Computed values

Within r²SCAN, ZrNb₅C₅ [C2/m] is found to have a cell volume per atom of 12.4 Å3/atom.
Ba₈Sr₂₃RuO₃₂ [Pmmm] was studied in r²SCAN, where its cell volume per atom equals 18.2 Å3/atom.
NiOs₂Al₃ [Cmmm] was studied in r²SCAN, where its cell volume per atom equals 13.0 Å3/atom.
Within r²SCAN, Sc₂Ti₃Si₄ [P2₁/c] is found to have a cell volume per atom of 16.4 Å3/atom.
Sr₂HfS₄ [Pbam] was studied in HSE, where its cell volume per atom equals 25.0 Å3/atom.
CuAl2-type FeGe₂ was studied in r²SCAN, where its cell volume per atom equals 14.3 Å3/atom.
Ta7Nb5 [Cmmm] was studied in r²SCAN, where its cell volume per atom equals 18.0 Å3/atom.
Cu₃Ag [P4/nmm] was studied in r²SCAN, where its cell volume per atom equals 12.9 Å3/atom.
Li₃WO₄ [P2/c] was studied in r²SCAN, where its cell volume per atom equals 8.9 Å3/atom.
BiSiTe3 [R-3] was studied in HSE06+D3, where its cell volume per atom equals 31.1 Å3/atom.
NaBa15Cu8O24 [C2] was studied in r2SCAN+U, where its cell volume per atom equals 16.9 Å3/atom.
Within r²SCAN, WBe₈Ge₇As₁₆ [I4̄] is found to have a cell volume per atom of 19.9 Å3/atom.
Ti₃NbAl₂C₂ [P3m1] was studied in DFT-LDA, where its cell volume per atom equals 13.5 Å3/atom.
Within r²SCAN, YAl₃N₄ [Cm] is found to have a cell volume per atom of 12.2 Å3/atom.
BaSnTeO₆ [P312] was studied in r²SCAN, where its cell volume per atom equals 15.9 Å3/atom.
Within r²SCAN, CsOsO₃N [Pnma] is found to have a cell volume per atom of 20.6 Å3/atom. When CsOsO3N (Pnma) is measured, the volume is 20.53 Å³/atom (diffraction).
Within r²SCAN, Pb2Pa2O7 [Cmmm] is found to have a cell volume per atom of 15.5 Å3/atom.
Within r²SCAN, Li7Ba2NiN4 [Imm2] is found to have a cell volume per atom of 14.4 Å3/atom.
Within r²SCAN, TaNiAl [Amm2] is found to have a cell volume per atom of 13.9 Å3/atom.
Within r²SCAN, LiAg₇ [P4/mmm] is found to have a cell volume per atom of 16.9 Å3/atom.
Within r²SCAN, LaNiRuGe₂ [I4̄m2] is found to have a cell volume per atom of 18.1 Å3/atom.
Hf₂C [R3̄m] was studied in r²SCAN, where its cell volume per atom equals 16.3 Å3/atom.
Within HSE, SrNi₄O₈ [R3̄m] is found to have a cell volume per atom of 12.7 Å3/atom.
Within HSE, Li₃BS₃ [Pnma] is found to have a cell volume per atom of 18.1 Å3/atom. In the lab, Li3BS3 (Pnma) shows a volume of 18.05 Å³/atom (293 K, diffraction).
Within r2SCAN+U, Mn₇Si₃O₁₄ [P2₁] is found to have a cell volume per atom of 11.5 Å3/atom.
Within r2SCAN+rVV10, pyrochlore Gd₂Zr₂O₇ is found to have a cell volume per atom of 13.3 Å3/atom.
Within r2SCAN+U, Sr₁₆Mn₈O₂₉ [P1] is found to have a cell volume per atom of 13.8 Å3/atom.
Within HSE, TiO₂ [P3̄m1] is found to have a cell volume per atom of 14.0 Å3/atom. Experimentally, TiO2 (P42/mnm) has a volume of 10.38 Å³/atom (diffraction).
Within r²SCAN, Pb₁₆Zn₄Ti₃GeNb₈O₄₈ [Cm] is found to have a cell volume per atom of 13.6 Å3/atom.
Ag₈Hg₁₆AuIn₇Se₃₂ [P1] was studied in r2SCAN+rVV10, where its cell volume per atom equals 27.9 Å3/atom.
Within r²SCAN, Mg₂Ag₅Al [Pbam] is found to have a cell volume per atom of 17.2 Å3/atom.
Cu₇Ge [Pmmn] was studied in r²SCAN, where its cell volume per atom equals 11.9 Å3/atom.